tetragonal NaLaGe2O6 (No. 121)
functional: HSE06@PBE
theoretical smallest direct gap: 2.799 eV

monoclinic SnGe3Se2Te2 (No. 6)
functional: r2SCAN+rVV10
remark: doubtful: it includes the strain energy of another functional's geometry
formation energy: -0.16 eV/atom

Au2ZnSnS4 (I-42m)
functional: DFT (r2SCAN)
formation energy: -0.32 eV/atom

orthorhombic Zn3O2S (No. 44), at 12 GPa
functional: GW (G0W0@PBE)
theoretical band gap: 1.87 eV

rhombohedral GaAlNSb (No. 160)
functional: optB86b-vdW
remark: doubtful
density of states within about 0.2 eV of the Fermi level: 0.250 states/eV per atom
mean Fermi velocity: 8.896 10⁵ m/s

tetragonal SrAl2ZrO6 (No. 123)
functional: DFT-PBE
bulk modulus: 192 GPa

6H-SiC (P63mc)
functional: DFT-PBEsol
theoretical band gap: 1.91 eV
experiment: band gap = 3.02 eV (6-layer polytype, an indirect gap, less the exciton's binding energy, at 4.2 K, by photoluminescence)

chalcopyrite MgSiP2
functional: DFT-PBEsol
remark: without LO-TO splitting
highest zone-center phonon frequency: 480 cm-1

K2TaBiS6 (P4/mmm)
functional: DFT-PBE
remark: doubtful: it includes the strain energy of another functional's geometry
formation energy: -0.56 eV/atom

orthorhombic NbRu3O8 (No. 65)
functional: GFN1-xTB (tight binding)
volume: 10.7 Å³/atom

In3AlN4 (R3m)
functional: GFN1-xTB (tight binding)
bulk modulus: 80 GPa

trigonal NaLiNi4O6 (No. 164)
functional: DFT-PBE
density: 5.347 g/cm³
mean distance to the nearest neighbour: 2.043 Å
lattice constant a: 2.950 Å
lattice constant c: 14.86 Å
mean distance from the Ni site to its 6 nearest neighbours: 2.044 Å